We ran r²SCAN+D3(BJ) on CuSnZn2O4 [Imm2] (at 4 GPa) and found that its DOS near EF (about ±0.2 eV) is 0.283 states/eV per atom. We ran r²SCAN+D3(BJ) on W2N3 [P63/mmc] (+2.4% uniaxial strain along [0001]) and found that its DOS near EF (about ±0.2 eV) is 0.355 states/eV per atom, its energy relative to the unstrained structure is 1.702 meV per atom and its applied uniaxial stress (σ > 0 for tension) is 1.829 GPa. When CoTaTi2 [Ama2] is calculated with HSE06, the DOS near EF (about ±0.2 eV) is 0.588 states/eV per atom. In the lab, unstrained GaFe3 (Fm-3m) shows an ordered moment of 2.5 μB (for Fe). When L12 GaFe3 (uniaxial strain ∥ [111]: +1.5%) is calculated with optPBE-vdW, the DOS near EF (about ±0.2 eV) is 0.517 states/eV per atom, the average Fermi velocity is 2.741 10⁵ m/s, the spin polarization near EF is -35.27 %, the highest spin moment of any atom is 2.363 μ_B, the energy relative to the unstrained structure is 2.168 meV per atom and the applied uniaxial stress (σ > 0 for tension) is 4.003 GPa. We ran SCAN on Ga3PBi2 [P4/mmm] and found that its DOS near EF (about ±0.2 eV) is 0.422 states/eV per atom. When Mo2NbSe4Te2 [P3m1] is calculated with HSE06, the DOS near EF (about ±0.2 eV) is 0.320 states/eV per atom. We ran BLYP on Pt7Rh2 [P-31m] and found that its DOS near EF (about ±0.2 eV) is 1.848 states/eV per atom. We ran r2SCAN on CoRhZr4 [I422] and found that its DOS near EF (about ±0.2 eV) is 1.181 states/eV per atom. We ran LDA on Cu3Pd4Ge [I4/mmm] and found that its DOS near EF (about ±0.2 eV) is 0.327 states/eV per atom. We ran optB88-vdW on Sc6CN2 [C2/m] and found that its DOS near EF (about ±0.2 eV) is 0.637 states/eV per atom. We ran HSE06 on Lu3Co2Zn [P4/mmm] and found that its DOS near EF (about ±0.2 eV) is 0.491 states/eV per atom, its spin polarization near EF is 11.37 % and its highest spin moment of any atom is 1.608 μ_B. We ran r²SCAN+rVV10 on Cu7Ni2 [Immm] and found that its DOS near EF (about ±0.2 eV) is 0.630 states/eV per atom. When Cr2La2C3 [C2/m] is calculated with r2SCAN, the DOS near EF (about ±0.2 eV) is 0.625 states/eV per atom. We ran PBEsol on Pb2LaNaO6 [P4/mmm] and found that its DOS near EF (about ±0.2 eV) is 0.184 states/eV per atom. When TaTi2SiGe5 [C2] is calculated with r²SCAN+SOC, the DOS near EF (about ±0.2 eV) is 0.304 states/eV per atom. When AlHf3N2 [Immm] is calculated with revTPSS, the DOS near EF (about ±0.2 eV) is 0.292 states/eV per atom.